Calculated properties

titanium trisulfide [Cmcm, orthorhombic], -1.5% equibiaxial strain in (010)
functional: HSE06+D3(BJ)
volume per atom: 17.1 Å³ per atom
lab value: unstrained TiS3 (P21/m): volume 18.12 Å³/atom (293 K, diffraction)